With PBE, we obtain for tetragonal Zn4Mn3Fe in P4/mmm ((001) in-plane biaxial strain of +2%) a D(E) averaged from about 0.2 eV below to about 0.2 eV above E_F of 0.607 states/eV per atom, a spin polarisation near the Fermi level of -40.39 % and a largest local magnetic moment (spin contribution) of 2.880 μ_B.
With PBEsol, we obtain for trigonal ordered Sn0.125Si0.875 in P3m1 a V/N of 21.6 Å3/atom.
Calculations on tetragonal Ru2BaP2 in I4/mmm (lattice parameters set to BaFe2P2 values) with PBEsol yield a computed band gap of 0.00 eV.
With MACE-MPA-0 (machine-learned potential), we obtain for rhombohedral In3GaMg2O8 in R-3m a G_H of 58.20 GPa, a VRH-averaged elastic modulus E of 152.1 GPa, an elastic stiffness constant C11 of 217.3 GPa, an elastic stiffness constant C12 of 93.68 GPa, an elastic stiffness constant C13 of 80.68 GPa and an elastic stiffness constant C33 of 237.7 GPa.
Calculations on tetragonal Ni6PtFe in P4/mmm ((001) in-plane biaxial strain of -1.5%) with EAM (force field) yield a strain energy of 2.782 meV per atom and a half-trace of the in-plane stress tensor (compression negative) of -2.787 GPa.
Experiment gives unstrained AlN (P63mc) a volume of 10.43 Å³/atom (diffraction). Calculations on AlN (uniaxial [1-100] strain of -0.5%) with MEAM (force field) yield a V/N of 10.4 Å3/atom.
With PBEsol, we obtain for hexagonal ReTiS2Se2 in P-6m2 (lattice parameters set to NbReS2Se2 values) a D(E) averaged from about 0.2 eV below to about 0.2 eV above E_F of 0.569 states/eV per atom.
Calculations on Sc2InN3 in C2/m (-2.4% biaxial strain in the (001) plane, other dimensions held) with LDA (remark: doubtful) yield a strain energy of 23.82 meV per atom.